According to rVV10, 1T-vanadium(IV) selenide in P-3m1, #164 has a total magnetic moment per atom of 0.25 μ_B/atom.

At the DFT (LDA) level, Ni5Al in Cmmm, #65 shows a total magnetic moment per atom of 0.15 μ_B/atom.

At the MGGAC level, ZrTiVS6 in P3m1, #156 shows a total magnetic moment per atom of 0.11 μ_B/atom.

According to LAK, VMoSSe3 in P3m1 has a total magnetic moment per atom of 0.17 μ_B/atom.

According to DFT (r2SCAN), L21 MnFe2Ga (remark: not the ground state) has a total magnetic moment per atom of 1.95 μ_B/atom.

According to DFT-PBEsol, Zr5VAu2 in P-4m2 (remark: not the ground state) has a total magnetic moment per atom of 0.08 μ_B/atom.

According to rev-vdW-DF2, FeNiP in P4/nmm, #129 has a total magnetic moment per atom of 0.31 μ_B/atom.

According to DFT (LDA), HfZr2VN4 in Pmmm (on the lattice of HfZr2TiN4) has a total magnetic moment per atom of 0.00 μ_B/atom.

According to TPSS, MnPd2 in Immm, #71 (remark: not the ground state) has a total magnetic moment per atom of 1.52 μ_B/atom.

When unstrained Mn2CoGe (F-43m) is measured, the saturation moment per atom is 0.7475 μB (polycrystal, 5 K, SQUID). According to DFT-PBEsol, Mn2CoGe in F-43m, #216 (uniaxial strain ∥ [001]: +0.75%) (remark: doubtful) has a total magnetic moment per atom of 0.75 μ_B/atom.

According to r²SCAN+rVV10, BaCrF6 in R-3m (-0.5% biaxial strain in the (0001) plane) has a total magnetic moment per atom of 0.25 μ_B/atom.

According to DFT (LDA), NiZnSn2O6 in R3, #146 has a total magnetic moment per atom of 0.20 μ_B/atom.

At the hybrid DFT (HSE06) level, Mo3PdSe8 in R-3 shows a total magnetic moment per atom of 0.33 μ_B/atom.

At the DFT (r2SCAN) level, BaCu3O4 in Cmmm, #65 shows a total magnetic moment per atom of 0.12 μ_B/atom.

According to DFT (r2SCAN), manganese disilicide in Fm-3m, #225 has a total magnetic moment per atom of 0.71 μ_B/atom.

According to DFT-PBEsol, ZnNi2AuN in P4/mmm (on the lattice of MgNi2AuN) has a total magnetic moment per atom of 0.00 μ_B/atom.

According to hybrid DFT (HSE06), Cd2MnI6 in P-31m, #162 has a total magnetic moment per atom of 0.56 μ_B/atom.

According to HISS, CoCu2SiSe4 in I-42m, #121 (remark: not the ground state) has a total magnetic moment per atom of 0.38 μ_B/atom.

At the AM05 level, Pt6AuMn in Fm-3m, #225 (remark: not the ground state) shows a total magnetic moment per atom of 0.62 μ_B/atom.

At the MS0 level, MnCo2 in Fd-3m, #227 shows a total magnetic moment per atom of 2.42 μ_B/atom.

According to DFT-PBEsol, Co3CuAl2 in P4mm, #99 has a total magnetic moment per atom of 0.41 μ_B/atom.

At the DFT-PBEsol level, MnAg2 in P4/nmm, #129 (remark: not the ground state) shows a total magnetic moment per atom of 1.11 μ_B/atom.

At the DFT (r2SCAN) level, Ti3IrCo2 in P4/mmm, #123 shows a total magnetic moment per atom of 0.42 μ_B/atom.

According to PBEsol+SOC, CaCrF6 in R-3m, #166 has a total magnetic moment per atom of 0.25 μ_B/atom.

At the DFT (LDA) level, NiPt5Fe2 in I4/mmm, #139 (-1.2% isotropic strain within the (001) plane) shows a total magnetic moment per atom of 1.07 μ_B/atom.

According to DFT-PBEsol, CrMn2Ni in Fm-3m (+3.6% biaxial strain in the (001) plane, other dimensions held) (remark: doubtful) has a total magnetic moment per atom of 1.08 μ_B/atom.

Experiment gives Co2FeSi (Fm-3m) a saturation moment per atom of 1.5 μB (L2_1, 5 K, bulk, prepared at 1000 C). At the HSEsol level, Co2FeSi in Fm-3m shows a total magnetic moment per atom of 1.50 μ_B/atom.

At the rSCAN level, VPd2Pt in P4/mmm, #123 (-0.8% isotropic strain within the (100) plane) shows a total magnetic moment per atom of 0.34 μ_B/atom.

According to MS2, Fe5Sn in P-3m1, #164 has a total magnetic moment per atom of 2.06 μ_B/atom.

At the N12 level, CoSi2N2S2 in C2/m, #12 (external pressure of 2 GPa) shows a total magnetic moment per atom of 0.14 μ_B/atom.

According to optB88-vdW, barium iron tantalate in Fm-3m, #225 (in the unit cell of Ba2AlTaO6) has a total magnetic moment per atom of 0.48 μ_B/atom.

At the DFT-PBEsol level, Sc6AlFeO2 in Fm-3m shows a total magnetic moment per atom of 0.22 μ_B/atom.